TlAu3Se2 (P21/m, no. 11) was studied in HSE06, where its theoretical band gap equals 1.22 eV.
Within r2SCANh, Hf4Nb2O13 (Ima2, no. 46) is found to have a theoretical band gap of 3.37 eV.
In the lab, Ag3AsS3 (R3c) shows a band gap of 2.0 eV (approximate). proustite silver thioarsenite was studied in HSE06, where its theoretical band gap equals 1.77 eV.
As measured, EuCd2Sb2 (P-3m1) has a band gap of 0.52 eV (4 K, infrared transmission edge). Within r2SCAN, EuCd2Sb2 (P-3m1, no. 164) is found to have a theoretical band gap of 0.00 eV.
Within an optimally tuned hybrid with spin-orbit coupling, PbPd2O6 (P-31m, no. 162) is found to have a theoretical band gap of 1.86 eV.
Within r2SCAN, LaIr2Al2 (P4/nmm) is found to have a theoretical band gap of 0.00 eV.
GdCuGe (P-6m2, no. 187) was studied in r2SCAN, where its theoretical band gap equals 0.00 eV.
Within r2SCAN, Te2SO7 (Pmn21, no. 31) is found to have a theoretical band gap of 4.03 eV.
Within r2SCAN+U, KMnVO4 (Cmcm, no. 63) is found to have a theoretical band gap of 2.91 eV.
Within GW (G₀W₀@r2SCAN), NaInSe2 (R-3m, no. 166) (start: r²SCAN) is found to have a theoretical band gap of 2.26 eV.
Within HSE06, Ti3Sn2O8 (R-3m, no. 166) is found to have a theoretical band gap of 2.24 eV.
Within HSE06, InGeTe (R-3m, no. 166) is found to have a theoretical band gap of 0.00 eV.
Within HSE06, Mg2As2O7 (Cm) is found to have a theoretical band gap of 2.78 eV.
potassium hexachloroplumbate (K2PbCl6) (P21/c, no. 14) was studied in HSE06, where its theoretical band gap equals 2.72 eV.
Within HSE06+D3, Pt2GeS6 (P-31m, no. 162) is found to have a theoretical band gap of 1.41 eV.
Rb2TlSb3 (R3m, no. 160) was studied in r2SCAN+rVV10, where its theoretical band gap equals 0.54 eV.